Compound	Symmetry	System	observed	Method	Remark	Result
trigonal Al2AsGaSb2	P3m1	-	-	revPBE	doubtful: the gap is so narrow that the bands may be crossed or inverted	computed E_gap 0.12 eV
orthorhombic MoTaW(010)	Fmm2	9.2 Å film	-	PBE	-	mean NN distance 2.733 Å; vertical distance between the film's topmost and bottommost nuclei 6.972 Å; min. internuclear distance 2.703 Å
wurtzite GaP(11-20)	-	7.7 Å film	GaP (F-43m): electron affinity = 4 eV (300 K)	PBEsol	-	EA 3.88 eV
zinc-blende BP	F-43m	-	BP (F-43m): smallest direct gap = 4.25 eV (film, photo- and electroreflectance)	HSE06	-	computed minimum direct band gap 4.374 eV
trigonal Al3Ni2Ti	P-3m1	neutral aluminum vacancy (VAl) (next to 6 Al and 6 Ni), 24-atom cell, from the pure elements	-	PBE	-	formation energy E_f 1.86 eV
orthorhombic Ge2HfO16Si2Sn3	Pmm2	-	-	MACE-MPA-0 (machine-learned potential)	-	G_VRH 113.2 GPa; E_VRH 287.7 GPa; highest Γ-point phonon frequency of the simulation cell 799.7 cm-1; mixing enthalpy with respect to Immm Sn2SiGeO8 and Immm Hf2SiGeO8 1.887 meV/atom
MgO	-	substitutional gold on the magnesium site (AuMg), 12.5% Au	undoped MgO (magnesia, Fm-3m): band gap = 7.8 eV	r2SCAN	-	computed widest DOS gap near the Fermi level E_F 0.689 eV; computed E_gap (HOMO-LUMO) 0.470 eV
rhombohedral Bi3Se4	R-3m	neutral selenium vacancy (VSe) (6-fold site), 28-atom cell, Bi-rich	-	PBE+D3(BJ)	-	formation energy E_f 0.07 eV
ThCr2Si2-type Co2P2Sr(101)	I4/mmm	3.5 Å film	-	PBEsol	doubtful	density of states N(E) averaged over approximately E_F ± 0.2 eV 0.709 states/eV per atom; spin polarization near E_F -43.92 %
monoclinic ordered Zr0.5Ti0.5GeSi(100)	C2	4.4 Å film	-	PBEsol	-	EA 4.28 eV
As	-	two-dimensional (2D) nanosheet	-	r2SCAN	doubtful: the cell's symmetry or starting geometry may have kept it from a lower structure	EA 3.82 eV
Na5ReO6	C2/m	Mg substituting for Na (site 1 of 3), 20% Mg	-	PBEsol	doubtful	total spin magnetic moment of the cell 0.003 μB; max. atomic spin moment m_s 0.003 μB
rhombohedral AlRu	R-3m	neutral ruthenium vacancy (VRu), under -1.5% of biaxial strain in the (111) plane, 32-atom cell	-	PBEsol	-	density of states N(E) averaged over approximately E_F ± 0.4 eV 0.705 states/eV per atom
monoclinic Si5Sn	P21/m	-	-	r2SCAN	-	mean nearest-neighbour (NN) distance of tin for a coordination number of 4 2.569 Å
CdZn2S3	R3	neutral Cd vacancy (site 1 of 2), 24-atom cell	-	PBE	doubtful: the moment doesn't fit the electron count, so bands are partly filled on this k-mesh	total spin magnetic moment of the cell 1.486 μB; max. atomic spin moment m_s 0.168 μB
Zn2SSe	P63mc	-	-	PET-OMat-S+D3(BJ) (machine-learned potential)	-	formation energy -0.75 eV/atom
orthorhombic Al2N4ScY	Cmmm	-	-	PBE	-	formation energy -1.19 eV/atom
trigonal Cd5S3Se3Zn	P3m1	substitutional chlorine on the sulfur site (ClS) (next to 4 Cd), 1 in 9	-	r2SCAN	-	a 4.207 Å; c 20.83 Å; doped-site bond distance d_avg, averaged over the 4 nearest neighbours 2.781 Å; volume change per atom 1.739 %
Re3N	P-6m2	(11-20) surface, 4.2 Å film	-	LDA	-	density of states N(E) averaged over approximately E_F ± 0.2 eV 1.114 states/eV per atom
α-quartz GeO2	P3221	(0001) surface, 7.6 Å film	-	LDA	-	valence band maximum below the vacuum level 8.54 eV
orthorhombic CoFe2Mn(010)	Imm2	4.0 Å film	-	PBE	-	mean NN distance 2.378 Å; vertical distance between the film's topmost and bottommost nuclei 2.431 Å; min. internuclear distance 2.342 Å
Rb2NaFeF6	Fm-3m	K substituting for Rb, 1 in 8	-	PBE+U	-	total spin magnetic moment of the cell 20 μB; max. atomic spin moment m_s 4.261 μB
rhombohedral CuInSSe	R3m	neutral copper self-interstitial (Cu_i), 28-atom cell, from the pure elements	-	vdW-DF	doubtful: it includes the strain energy of another functional's geometry	formation energy E_f 1.77 eV
Ti8AlVC3N3	P3m1	-	-	GFN1-xTB (tight binding)	-	mixing enthalpy with respect to P3m1 Ti8Al2C3N3 and P3m1 Ti8V2C3N3 6.379 meV/atom
MnBi	P63/mmc	(10-10) surface, 11.2 Å film	-	SevenNet-0 (machine-learned potential)	-	surface energy 0.62 J/m^2
rhombohedral AsIn6P5	R3	-	-	PBE	-	atomic volume 26.9 A^3/atom
cubic Cr2F6KTl	Fm-3m	substitutional lead on the thallium site (PbTl), 1 in 4	-	PBEsol	-	total spin magnetic moment of the cell 33 μB; max. atomic spin moment m_s 3.231 μB
Li2Mg	Cmcm	(100) surface, 7.3 Å film	-	PBEsol	-	workfunction 3.35 eV
spinel In2O4Zn	Fd-3m	neutral copper interstitial (Cu_i), 28-atom cell, from the pure elements	-	PBEsol	doubtful: it includes the strain energy of another functional's geometry	formation energy E_f 2.08 eV
monoclinic SeTe	P2	-	-	LDA	-	highest Γ-point phonon frequency of the simulation cell 178.2 cm-1
orthorhombic AsIn3N2(100)	Imm2	3.7 Å film	-	PBEsol	-	computed minimum direct band gap 1.674 eV
trigonal Ga2InN6Sc3	P3m1	substitutional sulfur on the nitrogen site (SN) (site 5 of 6), 1 in 24	-	MACE-MPA-0 (machine-learned potential)	-	substitutional energy 1.40 eV